Simulation summary

- MnRu$_{2}$Li (space group Fm$\bar{3}$m, cubic): r2SCAN (remark: not the ground state; doubtful) magnetization M 0.47 μ_B/atom
- C$_{4}$H$_{12}$CuN$_{2}$O$_{4}$ (space group P2$_{1}$/c, monoclinic), at 2 GPa: r2SCAN+D3(BJ) magnetization M 0.04 μ_B/atom
- NbMo2Se4Te2 (space group P-6m2), +0.8% uniaxial strain along [11-20]: r2SCAN+D3(BJ) magnetization M 0.10 μ_B/atom
- Ta5WCo4 (space group P4/mmm), on the lattice of Ta5WMo4: r2SCAN+rVV10 magnetization M 0.70 μ_B/atom
- manganese(II) carbonate (MnCO₃) (space group P2/c, no. 13), ↑↑↓ spin order: LDA magnetization M 0.33 μ_B/atom
- RhNi$_{7}$ (space group Fm$\bar{3}$m, cubic), -2.4% biaxial strain in the (001) plane, other dimensions held: HSE06 magnetization M 0.89 μ_B/atom
- AgCo4NiGa2 (space group R-3m): r2SCAN magnetization M 0.73 μ_B/atom
- Cs3FeO4 (space group I4/mmm): LAK magnetization M 0.62 μ_B/atom
- Mn$_{3}$FeCo$_{2}$Ni$_{6}$ (space group Pmm2, orthorhombic), +2% biaxial strain in the (001) plane: PBEsol magnetization M 1.37 μ_B/atom
- CrTe$_{5}$ (space group Cmcm, orthorhombic): BEEF-vdW magnetization M 0.34 μ_B/atom
- GdNi$_{2}$P$_{2}$ (space group I4/mmm, tetragonal): EV93 magnetization M 1.38 μ_B/atom
- La$_{2}$CrCu$_{3}$P$_{4}$ (space group P$\bar{4}$m2, tetragonal): TPSS (remark: doubtful: the run may have ended in a false, metastable or unconverged electronic or spin state) magnetization M 0.01 μ_B/atom
- VSnPtSe$_{6}$ (space group Cm, monoclinic), spins alternating (010) planes: r2SCAN+D3(BJ) magnetization M 0.00 μ_B/atom
- MnFe2Pt (space group I-4m2), on the lattice of MoFe2Pt: HSEsol magnetization M 2.65 μ_B/atom
- Ru$_{13}$Sn$_{3}$ (space group Pm$\bar{3}$m, cubic), on the lattice of Fe13Sn3: PBEsol magnetization M 0.12 μ_B/atom
- Pd$_{2}$Co$_{3}$Ni$_{2}$ (space group R3m, rhombohedral), -2% biaxial strain in the (11-20) plane: r2SCAN magnetization M 1.10 μ_B/atom
- Nb$_{2}$CrMn$_{3}$Co$_{6}$ (space group C2/m, monoclinic): r2SCAN magnetization M 1.60 μ_B/atom
- V$_{3}$Se$_{4}$Te$_{2}$ (space group P3m1, trigonal): HSE06+D3(BJ) magnetization M 0.36 μ_B/atom
- Heusler MnCo$_{2}$Si, -1% biaxial strain in the (111) plane: HSE06 magnetization M 1.26 μ_B/atom [experiment: unstrained MnCo2Si (L2_1 full Heusler, Fm-3m): saturation moment per atom 1.268 μB (4 K, neutron diffraction)]
- Co$_{2}$BiCu$_{2}$In (space group P3m1, trigonal): PBEsol magnetization M 0.12 μ_B/atom
- LuNi$_{7}$O$_{12}$ (space group Im$\bar{3}$, cubic): r2SCAN magnetization M 0.34 μ_B/atom
- Nb$_{2}$Co$_{3}$Sn$_{2}$ (space group R3m, rhombohedral): BEEF-vdW magnetization M 0.30 μ_B/atom
- UPdAs$_{2}$ (space group P4/nmm, tetragonal): mBEEF magnetization M 0.00 μ_B/atom
- TbPtSb (space group F-43m): HSE06 magnetization M 2.00 μ_B/atom